DFT results

| compound | symmetry | system | method | remark | result | experiment |
|---|---|---|---|---|---|---|
| ZnHgFeCr | No. 99 | - | PBEsol | not the ground state | ΔEf 0.39 eV atom⁻¹ | - |
| InSc5N5Sb | P3m1 | - | rVV10 | - | D(E) averaged from about 0.4 eV below to about 0.4 eV above EF 0.179 states/eV per atom; G_VRH 34.82 GPa; aggregate Young's modulus Y (VRH) 94.37 GPa; C11 156.0 GPa; C12 88.64 GPa; C13 86.05 GPa | - |
| Ca2RuNbO6 | P4/mmm | at 1.5 GPa | r²SCAN | doubtful | mean atomic volume 12.2 Å^3/atom | - |
| Ga2InN3 | No. 8 | - | GLLB-SC | doubtful | directional harmonic mean hole mass ⟨1/mh*⟩⁻¹ 0.352 m₀ | - |
| NbP | No. 187 | - | PBE | - | mean atomic volume 16.0 Å^3/atom | - |
| spinel MgIn2O4 | Fd-3m | - | HSEsol | - | calculated minimum direct band gap 3.220 eV | - |
| GeF2 | No. 136 | - | rev-vdW-DF2 | - | mean atomic volume 15.8 Å^3/atom | GeF2 (P212121): volume = 16.73 Å³/atom (diffraction) |
| K2Li8NbSbO10 | P1 | - | r²SCAN | - | me* 1.09 m₀ | - |
| Cu3Se2 | No. 35 | - | SCAN | - | D(E) averaged from about 0.2 eV below to about 0.2 eV above EF 0.837 states/eV per atom | - |
| Ti2ZrBa3O9 | No. 25 | +2% axial strain along [001] at fixed cross-section | PBEsol | - | average nearest-neighbour interatomic distance 2.114 angstrom; shortest Ti nearest-neighbour distance 1.814 angstrom; longest Ti bond length in the first coordination shell 2.035 angstrom | - |
| RuCo2NiSi8 | Cm | - | PBE | - | ΔEf -0.40 eV atom⁻¹ | - |
| TaPV2O10 | P4 | - | PBEsol | - | calculated minimum direct band gap 1.465 eV | - |
| Hf2SrBaO6 | No. 38 | - | SevenNet-l3i5+D3(BJ) (machine-learned potential) | doubtful | G_VRH 99.88 GPa; aggregate Young's modulus Y (VRH) 249.5 GPa; C11 337.6 GPa; C12 81.02 GPa; C13 79.04 GPa; C33 338.1 GPa | - |
| CoSb2Te4 | - | 2D sheet | PBEsol | - | net magnetization 0.16 μB per atom | - |
| ordered Ga0.75Al0.25N | No. 156 | - | HSEsol | - | calculated electronic band gap 3.57 eV | Ga0.75Al0.25N (alloy, P63mc): band gap = 3.95 eV (film, 106 nm, 300 K, spectroscopic ellipsometry) |
| Zn2AuPtGe2 | No. 166 | - | PBE | - | crystal density 9.876 g/cm^3; average nearest-neighbour interatomic distance 2.624 angstrom; unit-cell parameter a 4.261 angstrom; unit cell dimension c 21.43 angstrom; ⟨d⟩ from the Zn site to its 7 NNs 2.797 angstrom | - |
| Ge6Sn2Se7Te | No. 6 | biaxial ε∥ = +1.5%, (001) plane | r²SCAN | - | strain energy per atom 2.923 meV per atom; mean in-plane stress (negative in compression) 1.279 GPa | - |
| ZnSiS3 | No. 9 | +3% axial strain along [001] at fixed cross-section | PBEsol | - | strain energy per atom 5.681 meV per atom; uniaxial stress σ (positive in tension) 3.085 GPa | - |
| ZrMnAu | C2/m | -3% biaxial strain in the (010) plane | PBEsol | - | longest Au bond length in the first coordination shell 3.196 angstrom; strain along the (010) plane normal 5.446 % | - |
| ordered Cd0.8Hg0.2Te | No. 160 | - | Stillinger-Weber (force field) | - | G_VRH 18.73 GPa; aggregate Young's modulus Y (VRH) 49.00 GPa; C11 69.75 GPa; C12 30.23 GPa; C13 27.73 GPa; C33 72.15 GPa | - |
| Sb2S3 | No. 166 | biaxial ε∥ = +0.75%, (0001) plane | PBE+D3(BJ) | - | mean atomic volume 23.8 Å^3/atom | unstrained Sb2S3 (Pnma): volume = 24.30 Å³/atom (diffraction) |
| Ru2Zn3 | No. 213 | - | PBEsol | - | D(E) averaged from about 0.4 eV below to about 0.4 eV above EF 0.472 states/eV per atom | - |
| TiCaO3 | No. 160 | - | AM05 | - | ΔEf -3.22 eV atom⁻¹ | TiCaO3 (Pnma): formation enthalpy = -1658.5 kJ/mol (298 K) |
| cubic Li3Sb | - | biaxial ε∥ = +2.4%, (111) plane | PBE | - | me* 0.35 m₀ | - |
| Al2YLaO6 | No. 121 | biaxial ε∥ = +3%, (100) plane | r2SCAN+D3(BJ) | - | calculated electronic band gap 3.87 eV | - |
| Sn2Ge2SeTe3 | No. 8 | uniaxial [001] strain of -1.5% | r²SCAN | - | directional harmonic mean hole mass ⟨1/mh*⟩⁻¹ 0.224 m₀ | - |
| Sn2HfSiO8 | No. 35 | uniaxial [010] strain of -1.5% | LDA | - | calculated electronic band gap 1.81 eV | - |
| K3In3Bi2 | P-6m2 | on the lattice of K3Na3Bi2 | r2SCAN+D3(BJ) | - | calculated electronic band gap 0.00 eV | - |
| SnGeSb4Te8 | - | 2D sheet, ε = +2% along the shortest lattice translation, zero transverse strain | PBE | - | me* 0.11 m₀ | - |
| MgCdZnO3 | P21 | +3% biaxial strain in the (001) plane | r²SCAN | - | longest Mg bond length in the first coordination shell 2.014 angstrom; strain along the (001) plane normal -6.282 % | - |
| GeCO4 | No. 9 | - | SevenNet-l3i5 (machine-learned potential) | - | bulk modulus B0 45 GPa | - |
| ordered AlSe0.625S0.375 | No. 6 | - | PBE+D3(BJ) | - | mean atomic volume 23.5 Å^3/atom | - |